DFT results

When Cr1 Li1 O4 Si1 [P4122] (element: Li, temperature: 1000, vacancies: 4) is calculated with PET-OMat, by classical dynamics (remark: perhaps an upper limit), the log10 of Li's tracer diffusion coefficient (or its upper limit) at 1000 K with 4% of its sites empty, in dynamics under a universal potential is -5.96 cm²/s.

When Sc2Ti4N5 [C2/m] is calculated with r²SCAN, the shear modulus is 151 GPa and the Young's modulus is 368 GPa.

We ran HSE06 on O7 Pa2 Ra2 [Cmcm] and found that its computed band gap is 4.28 eV.

We ran r2SCAN+U on Mg12 Ni23 O36 V1 [Cm] and found that its formation energy is -1.87 eV/atom.

When Cd1 Cu1 Mg1 S4 Tl1 [I-4] is calculated with r2SCAN+rVV10, the magnetic moment is 0.00 μB/atom.

We ran G0W0 with spin-orbit coupling on Cd2RuCl6 [Pnnm] and found that its computed band gap is 2.48 eV.

We ran r²SCAN on RuIrSn8 [C222] and found that its magnetic moment is 0.00 μB/atom.

When P on S's site in Mg3Al4As6S8Cl2 [P-3m1] is calculated with r2SCAN+rVV10, against HSE06's band edges, the defect's donor level, below the conduction-band bottom is 1.93 eV, the defect's acceptor level, above the valence-band top is 0.25 eV and the defect's deepest level, from the nearer band edge is 0.25 eV.

We ran r2SCAN+rVV10 on Cr1 Gd1 Sc22 Se24 Te12 [Pm] and found that its formation energy is -1.72 eV/atom.

When Al1 Br6 Y1 [P-1] is calculated with r2SCAN+U, at the excited state's structure, the depth of Ce³⁺'s 5d level below the conduction band is 1.35 eV.

We ran r2SCAN+rVV10 on Na4Zr4In3N2 [P3m1] and found that its magnetic moment is 0.00 μB/atom.

When the (001) surface of C3 Sc1 Ta3 [Cmcm] is calculated with PBEsol, the surface energy is 2.01 J/m2.

We ran r2SCAN+U on Fe3CrV4O16 [C2] and found that its formation energy is -2.13 eV/atom.

When the (102) surface of Bi2 La3 Ni2 O4 [I4/mmm] is calculated with RPBE (remark: relaxed again to a c axis 6% longer than its try's), the adsorption energy of O by RPBE is 0.43 eV, the adsorption energy of CO by RPBE is -0.78 eV and the adsorption energy of O less that of CO by RPBE is 1.20 eV.

We ran r²SCAN on the (0001) surface of WSi2N4 [P-6m2] and found that its surface energy is 0.04 J/m2.

We ran r²SCAN on C1 Ta1 [P63/mmc] and found that its formation energy is -0.68 eV/atom. Measurements on C1 Ta1 (Fm-3m) find a formation enthalpy of -34 kcal/mol (298 K).

We ran r²SCAN on Mg3CdO4 [Pmmm] and found that its density is 4.98 g/cm³, its energy above competing phases is 83 meV/atom and its cohesive energy is 4.66 eV/atom.

When the (001) surface of Sb1 Si1 Ti1 [P4/nmm] (slab: large) is calculated with r²SCAN, the adsorption energy of F by r2SCAN is -0.39 eV.

When In32Sn8GeS31 [P1] is calculated with HSEsol, the computed least direct gap is 1.28 eV and the density is 5.02 g/cm³.

We ran HSE06 on 2H-WSeS and found that its computed least direct gap is 2.11 eV. In experiments on WSeS (alloy, P63/mmc), the optical gap is 1.77 eV (1 layer, micro-photoluminescence peak).

When W8MnAl [P4/m] is calculated with r²SCAN, the volume is 15.6 Å³/atom.

We ran PBEsol on O3 Ru1 Sr1 [Pnma] and found that its formation energy is -1.90 eV/atom.

When LiNi4CoO6 [C2/m] is calculated with r2SCAN+rVV10, the density is 6.37 g/cm³, the energy above competing phases is 37 meV/atom and the cohesive energy is 4.98 eV/atom.

When In1 O5 Sr1 V1 [C2/c] is calculated with HSE06, the computed least direct gap is 4.10 eV.

When the (110) surface of Cu1 N3 Si2 [Cmc21] is calculated with r2SCAN+rVV10, the ionization potential is 4.54 eV.

When C1 Cu1 N14 Zr16 [P3m1] (spin-unpolarized) is calculated with r²SCAN, the volume is 12.5 Å³/atom.

When F2 O4 Sn1 Te1 [P-421m] is calculated with HSEsol, the volume is 13.3 Å³/atom.

When Be1 S4 Sc2 [Pnma] is calculated with evGW0 from r2SCAN, the least direct gap by evGW0 is 3.69 eV.

When the (110) surface of Al1 Ga1 Ge1 Zr1 [I-4m2] is calculated with r²SCAN, the work function is 4.17 eV.

We ran HSE06 on Ca3 O1 Si1 [P63/mmc] and found that its computed band gap is 0.95 eV. As measured, Ca3 O1 Si1 (Pnma) has a band gap of 0.87 eV (powder, diffuse reflectance).

When a copper interstitial defect in Cr1 In28 Mg3 N32 [P1] is calculated with r²SCAN, the volume that one added Cu atom takes up is 13.5 Å³ and the change of the cell's net moment with one Cu atom added is 0.83 μB.

We ran r²SCAN on Ag3 Cl8 K1 Zn2 [P21/m] and found that its magnetic moment is 0.00 μB/atom.